Crystal, Symmetry, System, Theory, Remark, Result, measured
SnI₂O₆F₂, -, "substitutional P impurity at the O site (PO) (site 1 of 3) in a sheet, 1 in every 18 substituted", DFT (PBEsol), doubtful, calculated largest gap near E_F 1.245 eV, -
BaAu₂SiSe₄, No. 23, "substitutional Sb impurity at the Si site (SbSi), 1 in every 4 substituted", r2SCAN meta-GGA, "doubtful: a missing or small moment may come from starting with too little spin, or none", calculated largest gap near E_F 0.837 eV; calculated energy gap between occupied and unoccupied states 0.000 eV, -
K2RuF2Cl4, No. 12, "rubidium at the potassium position, 1 in 8", HSE06 hybrid DFT, doubtful, calculated largest gap near E_F 2.227 eV, -
CaMg5P4, P-3m1, -, HISS, -, calculated largest gap near E_F 2.287 eV; calculated energy gap between occupied and unoccupied states 2.287 eV, -
BaInCrF₆, No. 156, -, HSE06 hybrid DFT, -, calculated largest gap near E_F 4.020 eV; calculated energy gap between occupied and unoccupied states 4.020 eV; highest spin moment of any atom 2.859 Bohr magnetons, -
MgIn₂Se₄, No. 82, "substitutional I impurity at the Se site (ISe), 1 in every 20 substituted", optB88-vdW, -, calculated largest gap near E_F 1.237 eV; calculated energy gap between occupied and unoccupied states 0.000 eV, -
MnAlSi, No. 107, -, N12-SX, -, calculated largest gap near E_F 2.177 eV; calculated energy gap between occupied and unoccupied states 2.177 eV, -
La₃CdAlS₇, No. 173, "neutral vacant S site (VS) (site 2 of 3), 24 atoms per supercell", HSE06 hybrid DFT, -, calculated largest gap near E_F 2.148 eV; calculated energy gap between occupied and unoccupied states 2.148 eV, -
Mg₂RuH₆, No. 225, "neutral vacant H site (VH), 72 atoms per supercell", DSH, doubtful, calculated largest gap near E_F 2.062 eV, -
CoTcCl6, P-31m, -, TPSSh, -, calculated largest gap near E_F 1.868 eV; calculated energy gap between occupied and unoccupied states 1.868 eV; highest spin moment of any atom 2.529 Bohr magnetons, -
InSbSe, Cm, "Bi substituting for Se (site 2 of 2), 1 in 12", HSE06+D3(BJ), -, calculated largest gap near E_F 1.197 eV; calculated energy gap between occupied and unoccupied states 0.000 eV, -
CuSiO₃, No. 51, "substitutional P impurity at the O site (PO) (2-fold site), 1 in every 18 substituted", HSE06+D3(BJ), not the ground state; doubtful, calculated largest gap near E_F 1.466 eV, "undoped CuSiO3 (dehydrated dioptase, R-3): band gap = 3.52 eV (powder, 300 K, UV-VIS reflectance)"
Ti₂Fe₂Rh₂GaAl, No. 115, -, r2SCAN+rVV10, -, calculated largest gap near E_F 0.217 eV; calculated energy gap between occupied and unoccupied states 0.217 eV, -
ilmenite-type MgTiO₃, -, "substitutional Hf impurity at the Ti site (HfTi), with 12.5% hafnium", HISS, -, calculated largest gap near E_F 6.229 eV; calculated energy gap between occupied and unoccupied states 6.229 eV, undoped MgTiO3 (R-3): band gap = 3.7 eV (298 K)
CsPbIrH₆, No. 156, "neutral vacant Pb site (VPb), 72 atoms per supercell", r2SCAN+rVV10, -, calculated largest gap near E_F 1.533 eV; calculated energy gap between occupied and unoccupied states 0.068 eV, -
delafossite YCuO₂, No. 166, "substitutional Si impurity at the O site (SiO), with 12.5% silicon", HSE06 hybrid DFT, -, calculated largest gap near E_F 0.908 eV; calculated energy gap between occupied and unoccupied states 0.908 eV, undoped YCuO2 (phase not stated): optical gap = 3.5 eV
Y₃Sc₃In₂N₈, No. 6, -, HSE12, -, calculated largest gap near E_F 1.931 eV; calculated energy gap between occupied and unoccupied states 1.931 eV, -
monoclinic Ga2S3, Cc, "Se substituting for Ga (site 2 of 2), 25% Se", HSE06 hybrid DFT, -, calculated largest gap near E_F 2.221 eV; calculated energy gap between occupied and unoccupied states 0.000 eV, undoped Ga2S3 (Cc): band gap = 3.2 eV
ordered MoS₁.₅Se₀.₅, No. 187, "substitutional Te impurity at the S site (TeS) (site 3 of 3), 1 in every 18 substituted", GFN1-xTB (tight binding), doubtful: it relaxed to a cell whose proportions differ from the given one's by over 8%, calculated largest gap near E_F 0.686 eV; calculated energy gap between occupied and unoccupied states 0.686 eV, "MoS1.5Se0.5 (alloy, P63/mmc): optical gap = 1.79 eV (1 layer, photoluminescence)"
FrIBrCl, No. 160, -, DD-RSH-CAM, -, calculated largest gap near E_F 4.708 eV; calculated energy gap between occupied and unoccupied states 4.708 eV, -
Mn₂FeC₆N₆, No. 162, "neutral vacant Mn site (VMn), 30 atoms per supercell", HSE06 hybrid DFT, doubtful, calculated largest gap near E_F 2.074 eV, -
GdVO₄, No. 141, "substitutional Y impurity at the Gd site (Y_Gd), 1 in every 6 substituted", HSE06 hybrid DFT, -, calculated largest gap near E_F 4.556 eV; calculated energy gap between occupied and unoccupied states 4.556 eV; net magnetic moment of the simulation cell (spin only) 35 Bohr magnetons; highest spin moment of any atom 6.948 Bohr magnetons, -
Sc₂SiO₅, No. 141, -, HSE06 hybrid DFT, -, calculated largest gap near E_F 4.513 eV; calculated energy gap between occupied and unoccupied states 4.513 eV, -
SrZrN₂, No. 166, -, r2SCAN meta-GGA, -, calculated largest gap near E_F 0.610 eV; calculated energy gap between occupied and unoccupied states 0.610 eV, -
K₃SiTe₃, No. 12, -, r2SCAN+D3(BJ), -, calculated largest gap near E_F 2.219 eV; calculated energy gap between occupied and unoccupied states 2.219 eV, -
WMoSe₂Te₂, No. 25, "substitutional Sb impurity at the Te site (SbTe) (next to 3 W), 1 in every 8 substituted", r2SCAN+D3(BJ), -, calculated largest gap near E_F 0.648 eV; calculated energy gap between occupied and unoccupied states 0.000 eV, -
ordered Cd₀.₂₅Zn₀.₇₅Se, No. 38, "substitutional Te impurity at the Se site (TeSe) (next to 2 Cd and 2 Zn), 1 in every 16 substituted", WC, -, calculated largest gap near E_F 0.618 eV; calculated energy gap between occupied and unoccupied states 0.618 eV, "Cd0.25Zn0.75Se (alloy, F-43m): band gap = 2.46 eV (film, 15 K, photoluminescence)"
ordered In₀.₂₅Ga₀.₇₅Se, No. 44, "substitutional Sb impurity at the Se site (SbSe) (site 3 of 4), 1 in every 16 substituted", HSE06+D3(BJ), -, calculated largest gap near E_F 1.121 eV; calculated energy gap between occupied and unoccupied states 0.000 eV, -
Hg₃Zn₅S₃Se₅, No. 156, "substitutional Ag impurity at the Hg site (AgHg) (next to 4 S), 1 in every 9 substituted", r2SCAN meta-GGA, -, calculated largest gap near E_F 0.709 eV; calculated energy gap between occupied and unoccupied states 0.000 eV, -
Pb₇SSe₂Te₄, No. 1, "neutral S on the Pb site (SPb) (site 1 of 7), 28 atoms per supercell", HSE06 hybrid DFT, -, calculated largest gap near E_F 0.841 eV; calculated energy gap between occupied and unoccupied states 0.841 eV, -
In₂Ga₂SeTe₃, No. 156, "substitutional Cd impurity at the In site (CdIn) (site 1 of 2), 1 in every 8 substituted", r2SCAN+D3(BJ), "doubtful: the moment doesn't fit the electron count, so bands are partly filled on this k-mesh", calculated largest gap near E_F 0.416 eV; calculated energy gap between occupied and unoccupied states 0.000 eV, -
Cu2InGaS4, I-42m, "Ag substituting for Cu, 12.5% Ag", evGW@r2SCAN, -, calculated largest gap near E_F 0.797 eV; calculated energy gap between occupied and unoccupied states 0.797 eV, -